DFT results

According to AM05, the (110) facet of FeNi2 [I4/mmm] (7.1 Å thick layer) has a net spin moment of 1.38 μB per atom. According to MACE-MPA-0 (machine-learned potential), an ultrathin sheet of SnPtSe3S has an alloy formation energy referenced to the corresponding SnPtS4 and SnPtSe4 sheets of 9.941 meV/atom. At the PBEsol level, the (001) facet of Mg6SiGe2 [Immm] (6.7 Å thick layer) shows an E_vac − EF of 4.19 eV. According to SevenNet-0 (machine-learned potential), an Al_Ga center (site 2 of 4) in ordered In0.2Ga0.8Sb [Cm] (1 of 12 replaced) has an energy of substitution of -0.12 eV. At the PBE level, Li2Pd2PtSN8 [C2/m] shows a cell volume per atom of 10.9 Å^3/atom. At the HSE06@PBE level, the (0001) surface of hexagonal diamond Si [P63/mmc] (15.8 Å film, hydrogen-capped) shows a calculated bandgap energy of 1.23 eV. Experiment gives bulk Si (4-layer polytype, P63/mmc) a band gap of 1.2 eV (optical transmission). According to r2SCAN, ordered NbAs0.5P0.5 [Imm2] (remark: doubtful: it includes the strain energy of another functional's geometry) has an E_f of -0.95 eV/atom. According to LAK, a (010) slab of tin(IV) oxide (approximately 12 Å thick) has an E_vac − E_VBM of 7.67 eV. According to LDA, zinc-blende ZnO has a calculated lowest direct bandgap of 0.514 eV. Experiment gives it a band gap of 3.27 eV (zinc blende). According to PBE, LiCuTi4S8 [F-43m] has a calculated bandgap energy of 0.00 eV. According to LDA, monoclinic cobalt monogermanide has a cell volume per atom of 12.5 Å^3/atom. According to r2SCAN, the (001) facet of rock-salt lead monotelluride [Fm-3m] (16.1 Å thick layer) (remark: doubtful: it includes the strain energy of another functional's geometry) has a surface formation energy of 0.23 J/m2. At the HSE06@PBE level, ZnCd2WN4 [Pc] shows a calculated bandgap energy of 2.52 eV. At the AM05 level, the (11-20) surface of CdHgTe2 [P3m1] (6.9 Å film) shows a surface formation energy of 0.21 J/m2. According to LDA, the (100) facet of LaPd2Sb2 [P4/nmm] (4.6 Å thick layer) has a surface formation energy of 0.87 J/m2. According to PBEsol, Au substituting for Ag in AgAl [R-3m] (1 in 16) has an electronic density of states near the Fermi level (within about 0.4 eV) of 0.337 states/eV per atom. At the PBE level, the (11-20) facet of indium mononitride (7.2 Å thick layer) shows an EA of 4.83 eV. As measured, InN (P63mc) has an electron affinity of 5.7 eV. At the PBE level, the (110) facet of Ru2CoNi [Pmmm] (8.4 Å thick layer) shows a net spin moment of 0.37 μB per atom. At the rev-vdW-DF2 level, an ultrathin sheet of molybdomenite (lead(II) selenite) (2 layers thick) shows an E_vac − E_VBM of 6.09 eV. At the PBE level, α-anhydrous cadmium sulfate [Pmn21] shows an E_f of -1.32 eV/atom. In experiments on it, the formation enthalpy is -933.4 kJ/mol, or -1.612 eV/atom (single crystal, 298 K). According to PBEsol, the (0001) facet of corundum divanadium trioxide [R-3c] (4.7 Å thick layer) (remark: doubtful) has a largest atomic spin magnetic moment of 1.339 Bohr magnetons. According to r2SCAN, a neutral C interstitial in IrAl [P3m1] (under -3% of biaxial strain in the (0001) plane, 32-atom cell, Al-rich) (remark: doubtful: it includes the strain energy of another functional's geometry) has a formation enthalpy of 1.58 eV. At the PBEsol level, ordered Mg0.25Zn0.75F2 [Immm] shows an average nearest-neighbor distance around Zn (CN = 6) of 2.038 Å. According to PBE, the (001) facet of cubic tantalum(IV) carbide (11.2 Å thick layer) has a calculated bandgap energy of 0.00 eV.